DFT results

formula & space group & system & functional & result & measured \\
\hline
Be$_{4}$SiB$_{4}$ & No. 9 & - & GGA-PBE & net spin moment 0.00 Bohr magnetons per atom & - \\
Cs$_{2}$RbAg$_{3}$Bi$_{2}$ & No. 166 & - & r²SCAN+rVV10 & density 6.19 g/cc; formation energy with respect to competing phases 40 meV atom⁻¹; cohesive energy per atom 2.42 eV per atom & - \\
CaPbMnO4 & Aea2 & double counting: following, kelvin: 600 & PBEsol+DMFT at 600 K, paramagnetic & DMFT bandgap E$_{g}$ in the PM phase 0.8 eV; largest screened local moment along one axis from paramagnetic DMFT 2.9 μ_B; largest single-axis instantaneous local moment from dynamical mean-field theory 3.14 μ_B & - \\
LaIrI & P-3m1 & - & r²SCAN+rVV10 & volume per atom 31.8 Å3/atom & - \\
LiMnRe$_{3}$O$_{12}$ & No. 1 & - & r²SCAN+U & ΔE$_{f}$ -1.99 eV per atom & - \\
TlBa2TaO6 & Fm-3m & species: O2, start: crystal & GGA-PBE & decomposition energy per O$_{2}$ released 1.67 eV per molecule; first-step weight loss due to O$_{2}$ release 1.6 % & - \\
rutile HfO$_{2}$ & - & - & r²SCAN+rVV10 & rigidity modulus 108 GPa; Young's modulus 281 GPa & HfO2 (P21/c): shear modulus 109.2 GPa (powder, sonic resonance at room temperature); HfO2 (phase not stated): Young's modulus 220 GPa \\
vacancy-ordered double perovskite K$_{2}$TiCl$_{6}$ & No. 225 & - & HSE & computed minimum vertical gap between the valence and conduction bands 3.41 eV & - \\